Simulation summary

We ran LDA+SOC on GaAl3P2As2 (Pm) and found that its calculated bandgap energy is 1.32 eV.
When Nb3WMo3 (R3m) (+3% biaxial strain in the (0001) plane, other dimensions held) is calculated with DFT-r2SCAN, the average nearest-neighbour interatomic distance is 2.735 Å, the shortest bond length from Nb to its first coordination sphere is 2.748 Å and the largest Nb–ligand distance in the first coordination shell is 3.169 Å.
We ran MACE-MPA-0 (machine-learned potential) on vanadium pentoxide (I4/mmm) and found that its volume is 16.0 Å³ per atom. In experiments on V2O5 (Pmmn), the volume is 12.65 Å³/atom (diffraction).
When Ba2FeNbO6 (P4/mmm) (+3% uniaxial strain along [100]) is calculated with CHGNet 0.3.0 (machine-learned potential) (remark: not the ground state), the volume is 14.2 Å³ per atom.
We ran r²SCAN+rVV10 on Pb4Al2TaNbO12 (I4/mmm) and found that its volume is 12.1 Å³ per atom.
We ran DFT-PBEsol on AuTa (P4/mmm) (lattice parameters set to AuCu values) and found that its DOS within ~0.2 eV of E_F is 0.677 states/eV per atom, its mean carrier speed at the Fermi energy is 6.192 10⁵ m/s, its Voigt–Reuss–Hill shear modulus is 127.1 GPa, its E_VRH is 349.6 GPa, its single-crystal elastic constant C11 is 520.4 GPa and its single-crystal elastic constant C12 is 387.2 GPa.
When TiSiC2 (P63mc) (-1% isotropic strain within the (0001) plane) is calculated with DFT-PBE, the E_strain is 2.551 meV atom⁻¹ and the mean in-plane normal stress in the tension-positive convention is -3.491 GPa.
When a sheet of ScSbS3 is calculated with DFT-PBE, the electron effective mass m* is 0.31 m_0.